Task: estimate the revTPSS result for CGe4 in I-4m2.
Answer: volume 18 Å³/atom

Experimentally, MoSSe (P3m1) has an optical gap of 1.78 eV (film, 1 layer, 0 K, photoluminescence of the neutral exciton).
Q: What does rev-vdW-DF2 give for MoSSe in P-3m1 (under biaxial strain of +1.6% in the (0001) plane, other dimensions fixed)?
A: The calculated bandgap energy is 0.4 eV.

Task: estimate the PBE+D3(BJ) result for NbS8W3 in P-6m2.
Answer: volume 18 Å³/atom

Q: What does LDA give for CdLi2Pb in Fm-3m?
A: The formation energy per atom is -0.3 eV atom⁻¹.

Q: What does mBJ give for HfTi2SiO8 in Pmmm?
A: The CBM effective mass is 1.03 m_0.

Q: What does PBE+U give for ReMn2O6 in P42/mnm?
A: The formation energy per atom is -2.0 eV atom⁻¹.

Q: What does r²SCAN+D3(BJ) give for In8TeSSe6 in Cm?
A: The volume is 30 Å³/atom.

Q: What does PBE give for PbCdH4 in P4/mmm?
A: The volume is 13 Å³/atom.

Q: What does LDA give for Hf3N4Ti in Cmmm (-1% isotropic strain within the (100) plane)?
A: The D(E) averaged from about 0.2 eV below to about 0.2 eV above EF is 0.348 states/eV per atom.

Task: estimate the PBE result for Al4GaSb5 in R3m (under biaxial strain of +1.5% in the (0001) plane, other dimensions fixed).
Answer: average distance from each atom to its closest neighbor 2.712 Å, minimum first-shell coordination distance d_min of Al 2.710 Å and longest center-to-vertex distance in the Al coordination polyhedron 2.729 Å

Q: What does r²SCAN give for GePt2 in P63/mmc (remark: doubtful: the k-mesh, or the interpolation on it, may be too coarse)?
A: The D(E) averaged from about 0.2 eV below to about 0.2 eV above EF is 0.475 states/eV per atom.

Q: What does PET-MAD-S 1.6 (machine-learned potential) give for AlN in P63/mmc (+0.75% uniaxial strain parallel to [11-20])?
A: The frequency of the lowest Γ-point optical mode (negative values denote imaginary frequencies) is 188.0 cm⁻¹.